First-principles data

With HSE06, we obtain for monoclinic NdSe<sub>6</sub>Tl<sub>3</sub>Y<sub>2</sub> [C2/m] (remark: 4f levels left out) a calculated least direct gap of 2.21 eV, a calculated band gap with spin-orbit coupling of 1.70 eV and a calculated least direct gap with spin-orbit coupling of 2.04 eV.
With HSE06, we obtain for rhombohedral AgB<sub>2</sub>CsF<sub>8</sub> [R-3] a calculated least direct gap of 6.09 eV and a calculated band gap with spin-orbit coupling of 5.95 eV.
Calculations on (NH4)2TiF5 [Pnma] with HSE06 yield a calculated least direct gap of 3.35 eV.
With HSE06, we obtain for trigonal HgMnO<sub>6</sub>Po [P312] a calculated least direct gap of 1.60 eV and a calculated band gap with spin-orbit coupling of 1.35 eV.
With HSE06, we obtain for LaSmNI2Br [C2/m] (remark: 4f levels left out) a calculated least direct gap of 2.60 eV, a calculated band gap with spin-orbit coupling of 2.28 eV and a calculated least direct gap with spin-orbit coupling of 2.42 eV.
With HSE06, we obtain for monoclinic ErHoO<sub>2</sub>Se [P2<sub>1</sub>/m] (remark: 4f levels left out) a calculated least direct gap of 3.82 eV.
With HSE06, we obtain for trigonal Cl<sub>6</sub>ScTlV [P-31c] a calculated least direct gap of 3.22 eV and a calculated band gap with spin-orbit coupling of 3.19 eV.
With HSE06, we obtain for C4H14Cl4N2Pd [P21/c] a calculated least direct gap of 2.93 eV and a calculated band gap with spin-orbit coupling of 2.86 eV.
Calculations on rhombohedral In<sub>3</sub>Na<sub>3</sub>O<sub>8</sub>Pt [R-3m] with HSE06 yield a calculated least direct gap of 3.53 eV, a calculated band gap with spin-orbit coupling of 3.34 eV and a calculated least direct gap with spin-orbit coupling of 3.34 eV.
With HSE06, we obtain for NbO2 [P21/c] a calculated least direct gap of 1.17 eV and a calculated band gap with spin-orbit coupling of 1.01 eV. Experiment gives NbO2 (I41/a) a band gap of 0.88 eV.
With HSE06, we obtain for monoclinic Ba<sub>2</sub>CuF<sub>6</sub> [C2/m] a calculated least direct gap of 4.41 eV.
Calculations on tetragonal Cl<sub>4</sub>PbRa [P4/mmm] with HSE06 yield a calculated least direct gap of 4.68 eV, a calculated band gap with spin-orbit coupling of 3.79 eV and a calculated least direct gap with spin-orbit coupling of 4.17 eV.
Calculations on triclinic Nb<sub>2</sub>Se<sub>9</sub> [P-1] with HSE06 yield a calculated least direct gap of 1.52 eV and a calculated band gap with spin-orbit coupling of 1.48 eV.
With HSE06, we obtain for monoclinic MnO<sub>10</sub>P<sub>2</sub>V<sub>2</sub> [P2<sub>1</sub>/c] a calculated least direct gap of 3.17 eV.
With HSE06, we obtain for Ba2SrAs4 [Fdd2] a calculated least direct gap of 1.21 eV and a calculated band gap with spin-orbit coupling of 1.15 eV.
With HSE06, we obtain for triclinic CuMnO<sub>3</sub> [P-1] a calculated least direct gap of 2.47 eV.
With HSE06, we obtain for hexagonal Ba<sub>3</sub>C<sub>3</sub>CoN<sub>3</sub> [P6<sub>3</sub>/m] a calculated least direct gap of 1.75 eV and a calculated band gap with spin-orbit coupling of 1.18 eV.
With HSE06, we obtain for orthorhombic KLuS<sub>3</sub>Zn [Cmcm] a calculated least direct gap of 3.83 eV and a calculated band gap with spin-orbit coupling of 3.71 eV.
With HSE06, we obtain for monoclinic BeF<sub>4</sub>InRb [P2<sub>1</sub>/m] a calculated least direct gap of 3.49 eV and a calculated band gap with spin-orbit coupling of 3.29 eV.
Calculations on orthorhombic Ca<sub>2</sub>MoN<sub>4</sub>Zn [Pmn2<sub>1</sub>] with HSE06 yield a calculated least direct gap of 3.44 eV and a calculated band gap with spin-orbit coupling of 3.34 eV.
With HSE06, we obtain for monoclinic GeP<sub>2</sub>Sr<sub>2</sub> [P2<sub>1</sub>/c] a calculated least direct gap of 1.29 eV and a calculated band gap with spin-orbit coupling of 1.02 eV.
With HSE06, we obtain for cubic Eu<sub>4</sub>Fe<sub>3</sub>H<sub>22</sub>Mg<sub>4</sub> [P-43m] a calculated least direct gap of 1.88 eV.
With GW (G0W0@r²SCAN), we obtain for tetragonal BMg<sub>3</sub>N<sub>3</sub> [P4/mmm] a calculated least direct gap of 2.10 eV, a quasiparticle weight at valence top of 0.75 and a quasiparticle weight at conduction bottom of 0.82.
Calculations on rhombohedral Ca<sub>3</sub>LiO<sub>6</sub>Sb [R-3c] with GW (G0W0@r²SCAN) yield a calculated least direct gap of 6.68 eV, a quasiparticle weight at valence top of 0.78, a quasiparticle weight at conduction bottom of 0.84, a calculated band gap with spin-orbit coupling of 6.34 eV and a calculated least direct gap with spin-orbit coupling of 6.68 eV.
Calculations on cubic O<sub>7</sub>P<sub>2</sub>Si [Pa-3] with HSE06 yield a calculated least direct gap of 7.94 eV and a calculated band gap with spin-orbit coupling of 7.94 eV.
With HSE06, we obtain for tetragonal CdHg<sub>2</sub>S<sub>4</sub>Zn [I-42m] a calculated least direct gap of 1.37 eV, a calculated band gap with spin-orbit coupling of 1.36 eV and a calculated least direct gap with spin-orbit coupling of 1.36 eV.
Calculations on AcGa(PO4)2 [P-3] with HSE06 yield a calculated least direct gap of 7.54 eV, a calculated band gap with spin-orbit coupling of 7.13 eV and a calculated least direct gap with spin-orbit coupling of 7.49 eV.
With r²SCAN+rVV10, we obtain for TlAsBr3 [C2/m] a calculated least direct gap of 2.28 eV and a calculated band gap with spin-orbit coupling of 2.12 eV.
Calculations on SrLaCuTe3 [Cmcm] with r²SCAN+rVV10 yield a calculated least direct gap of 1.32 eV and a calculated band gap with spin-orbit coupling of 0.90 eV.
Calculations on monoclinic Cl<sub>6</sub>GdK<sub>3</sub> [P2<sub>1</sub>/c] with HSE06 yield a calculated least direct gap of 6.61 eV.
Calculations on chalcopyrite MgSiN2 [I-42d] with GW (G0W0@r²SCAN) yield a calculated least direct gap of 5.75 eV, a quasiparticle weight at valence top of 0.79 and a quasiparticle weight at conduction bottom of 0.85. When MgSiN2 (Pna21) is measured, the smallest direct gap is 6.35 eV (film, optical transmittance).
Calculations on monoclinic C<sub>12</sub>H<sub>13</sub>ClO [Cc] with HSE06 yield a calculated least direct gap of 3.80 eV and a calculated band gap with spin-orbit coupling of 3.80 eV.